compound, space group, case, functional, remark, ionisation energy [eV], experiment
InBNAs, R3m, "(11-20) surface, 6.9 Å film", GGA-PBE, -, 4.7, -
SnGe, "R-3m, no. 166", "(11-20) facet, 6.4 Å slab, dangling bonds saturated with H", DFT-LDA, -, 4.8, -
WSSe, "P-3m1, no. 164", "2D sheet, thickness of 4 layers", PBE+D3(BJ), -, 5.7, -
Sc3InAlN5, Imm2, "(010) surface, 4.5 Å film", GGA-PBE, -, 3.9, -
W2S3Se, "C2/m, no. 12", "2D sheet, thickness of 2 layers", r2SCAN+D3(BJ)-ATM, -, 5.7, -
orthorhombic BaH2, -, "(100) facet, film thickness 6.6 Å", r²SCAN, -, 4.9, -
Sr2MgH6, -, "film, in (10-10) orientation,, ~9 Å thick, indexed on the ordered crystal's axes, outermost H replaced by I", HSE06@PBE, -, 5.7, -
β-Si3N4, -, "(0001) facet, film thickness 7.3 Å", HSE06@PBE, -, 6.7, -
InGaSSe, -, sheet, GGA-PBE, doubtful, 6.3, -
LaVN2F2, Imma, "(110) surface, 5.3 Å film", GGA-PBEsol, -, 5.5, -
HgZn5Te6, "Cm, no. 8", "(010) facet, film thickness 19.5 Å", GGA-PBEsol, -, 5.0, -
chalcopyrite CuInSe2, -, "(110) facet, film thickness 6.1 Å", HSE, -, 5.8, "CuInSe2 (I-42d): ionisation energy = 5.65 eV (single crystal, (011) face, photoelectron spectroscopy)"
Tl4HF3, -, 2D sheet, revPBE, doubtful, 4.3, -
Sb4SSeTe4, "Pm, no. 6", "2D sheet, thickness of 2 layers", PBE+D3, doubtful, 5.3, -
InAlN2, P3m1, "(11-20) surface, 6.7 Å film", HSE, -, 6.1, -
GaAl4AsSb4, P1, "(010) surface, 8.7 Å film", GGA-PBE, -, 4.9, -
CdMgSSe, "R3m, no. 160", "(11-20) facet, film thickness 8.4 Å", HSE06@PBE, -, 6.8, -
CdZrCSe, "P3m1, no. 156", "(11-20) facet, film thickness 6.0 Å", r²SCAN, -, 3.6, -
rutile SnO2, "P4_2/mnm, no. 136", "(100) facet, film thickness 11.9 Å", HSE06@PBE, -, 9.4, SnO2 (P42/mnm): ionisation energy = 7.9 eV (valence band maximum relative to vacuum)
AsSbSe2Te, R3m, "sheet, 1 layer", r2SCAN+D3(BJ), doubtful, 5.6, -
monoclinic AlNbO4, "C2/m, no. 12", "(001) facet, film thickness 12.4 Å", GGA-PBE, -, 6.8, -
stishovite (SiO2), P42/mnm, "(100) surface, 6.4 Å film", GGA-PBE, -, 8.7, SiO2 (amorphous): ionisation energy = 9.4 eV
Ga2Al3As5, "Cm, no. 8", "(11-20) facet, film thickness 6.0 Å", DFT-LDA, -, 5.4, -
baddeleyite-type NbNO, "P2_1/c, no. 14", "(010) facet, film thickness 5.0 Å", HSE06@PBE, -, 4.0, -